{"compound": "CaTi2Pt3", "space_group": "P4/mmm", "method": "DFT (PBEsol)", "lowest ω_opt(Γ) (< 0 if imaginary) [cm^-1]": 50.16}
{"compound": "triclinic AsTeS2", "space_group": "P1, #1", "method": "PET-OMat-S+D3(BJ) (machine-learned potential)", "formation energy from the elements [eV atom⁻¹]": -0.08}
{"compound": "trigonal BaCa", "space_group": "P-3m1, #164", "method": "DFT (PBEsol)", "DOS near EF (about ±0.2 eV) [states/eV per atom]": 1.501, "unscreened plasma energy averaged over polarisation directions [eV]": 2.664, "ħω_p,ab [eV]": 2.768, "Drude plasma frequency for light polarized along c [eV]": 2.442, "mean ρ0 × λ over crystal directions [10⁻¹⁶ Ω m²]": 22.55, "(ρλ)_ab [10⁻¹⁶ Ω m²]": 21.94}
{"compound": "orthorhombic Y2TiNiCu2Al3", "space_group": "Amm2, #38", "method": "r²SCAN+rVV10", "DOS near EF (about ±0.2 eV) [states/eV per atom]": 0.824}
{"compound": "CdSnGeO2Br2", "space_group": "Cm", "method": "r²SCAN+rVV10", "cell volume per atom [A^3/atom]": 21.6}
{"compound": "tetragonal Au2InPd2Sb", "space_group": "P-4m2, #115", "method": "SOGGA", "DOS near EF (about ±0.2 eV) [states/eV per atom]": 0.540}
{"compound": "tetragonal TaV3Pt4", "space_group": "I4/mmm, #139", "method": "PET-OMAD-S (machine-learned potential)", "transverse wave speed cT in a polycrystalline solid [km/s]": 3.056, "Debye temperature ΘD from the average sound velocity [K]": 416.0}
{"compound": "tetragonal ZrNiSi2", "space_group": "P4/nmm, #129", "method": "HSE06 hybrid DFT", "calculated band gap [eV]": 0.00}
{"compound": "tetragonal BaZn2Sb", "space_group": "P4mm, #99", "method": "HISS", "DOS near EF (about ±0.2 eV) [states/eV per atom]": 0.449, "average electron speed at the Fermi level [10⁵ m/s]": 4.648}
{"compound": "triclinic Ag2InGaSeTe3", "space_group": "P1, #1", "system": "under 6 GPa", "method": "DFT (PBEsol)", "remark": "doubtful: this method may have relaxed the cell to another structure than the given one", "cell volume per atom [A^3/atom]": 25.2}
{"compound": "trigonal AsNO", "space_group": "P3_2, #145", "method": "r2SCAN meta-GGA", "cell volume per atom [A^3/atom]": 13.1}
{"compound": "trigonal Al3Co2", "space_group": "P-3m1, #164", "method": "r2SCAN meta-GGA", "cell volume per atom [A^3/atom]": 13.4}
{"compound": "CeAg2Cd", "space_group": "Fm-3m", "method": "DFT (PBEsol)", "net magnetic moment μ [μ_B/atom]": 0.18}
{"compound": "Sr2SnI6", "space_group": "C2/m", "method": "SCAN+rVV10", "calculated smallest direct gap [eV]": 2.739}
{"compound": "tetragonal Pt4Ag3", "space_group": "I4/mmm, #139", "method": "PET-OMat-S (machine-learned potential)", "elastic stiffness coefficient c44 [GPa]": 56.33, "Hill-averaged Poisson ratio": 0.356, "vL (polycrystal) [km/s]": 3.753, "transverse wave speed cT in a polycrystalline solid [km/s]": 1.774, "Debye temperature ΘD from the average sound velocity [K]": 234.1}
{"compound": "triclinic Ra3Sr3Se2O4", "space_group": "P-1, #2", "method": "DFT (PBEsol)", "modulus of rigidity (Hill average) [GPa]": 16.83, "Young's modulus (Voigt–Reuss–Hill average) [GPa]": 42.54, "Hill-averaged Poisson ratio": 0.264, "vL (polycrystal) [km/s]": 2.939, "transverse wave speed cT in a polycrystalline solid [km/s]": 1.666}
{"compound": "rhombohedral PdAgC2", "space_group": "R-3m, #166", "method": "TM", "calculated band gap [eV]": 0.00}
{"compound": "Na2InSbI6", "space_group": "R3", "method": "r2SCAN meta-GGA", "remark": "doubtful", "me* [m₀]": 0.71}
{"compound": "monoclinic InGa2BSb3P", "space_group": "Cm, #8", "system": "(010)-plane biaxial strain: +2%, cell clamped out of plane", "method": "r2SCAN meta-GGA", "remark": "doubtful: the k-mesh, or the interpolation on it, may be too coarse; without LO-TO splitting", "highest Γ-point phonon frequency [cm^-1]": 536}
{"compound": "orthorhombic LaGaSe2", "space_group": "Pmn2_1, #31", "method": "DFT (PBEsol)", "remark": "without LO-TO splitting", "highest Γ-point phonon frequency [cm^-1]": 226}
{"compound": "orthorhombic SrCO3", "space_group": "Ama2, #40", "method": "DFT (PBEsol)", "lowest ω_opt(Γ) (< 0 if imaginary) [cm^-1]": 55.06, "average ε∞": 2.711, "long-wavelength index of refraction (isotropic average)": 1.647, "experiment": "SrCO3 (Pnma): refractive index = 1.61 (at 589 nm)"}
{"compound": "Cd4S3Se", "space_group": "Pmm2", "method": "r2SCAN meta-GGA", "remark": "without LO-TO splitting", "highest Γ-point phonon frequency [cm^-1]": 287}
{"compound": "rhombohedral Zr2VAl3", "space_group": "R-3m, #166", "system": "+2.4% [0001] uniaxial strain", "method": "r2SCAN meta-GGA", "cell volume per atom [A^3/atom]": 18.0}
{"compound": "GdMnCo4", "space_group": "F-43m", "method": "DFT (PBEsol)", "remark": "not the ground state", "formation energy from the elements [eV atom⁻¹]": 0.00}
{"compound": "rhombohedral TaIrRhAl", "space_group": "R3m, #160", "method": "HSE06 hybrid DFT", "formation energy from the elements [eV atom⁻¹]": -0.85}
{"compound": "rhombohedral NiSiO3", "space_group": "R-3, #148", "system": "-1.5% [0001] uniaxial strain", "method": "WC", "largest local magnetic moment (spin contribution) [μB]": 1.579}
{"compound": "rhombohedral Pt4Si3Ge", "space_group": "R3m, #160", "method": "PET-OMAD-S (machine-learned potential)", "lowest ω_opt(Γ) (< 0 if imaginary) [cm^-1]": -69.01}
{"compound": "monoclinic NaSbTe2", "space_group": "C2/m, #12", "method": "PBE0", "calculated band gap [eV]": 1.66, "experiment": "NaSbTe2 (alloy, Fm-3m): band gap = 0.47 eV"}
{"compound": "B8 AlAs", "system": "+1% [0001] uniaxial strain", "method": "DFT (PBEsol)", "remark": "without LO-TO splitting", "highest Γ-point phonon frequency [cm^-1]": 371, "experiment": "unstrained AlAs (zinc blende, F-43m): highest zone-centre phonon = 363 cm⁻¹ (Raman)"}
{"compound": "trigonal Pt2ZrS4Te2", "space_group": "P3m1, #156", "system": "in the unit cell of Hf2ZrS4Te2", "method": "rVV10", "⟨dNN⟩ [Å]": 2.580, "d_avg (Pt site to first-shell neighbours) [Å]": 2.490}
{"compound": "chalcopyrite AgGaSe2", "system": "ε = +2.4% along [110], all other strain components zero", "method": "evGW0@r²SCAN", "calculated band gap [eV]": 1.32, "experiment": "unstrained AgGaSe2 (I-42d): band gap = 1.83 eV (direct)"}
{"compound": "delafossite AgAlO2", "space_group": "R-3m, #166", "method": "DD-r²SCANH", "calculated band gap [eV]": 3.21, "experiment": "band gap = 3.2 eV (3-layer polytype, powder, diffuse reflectance)"}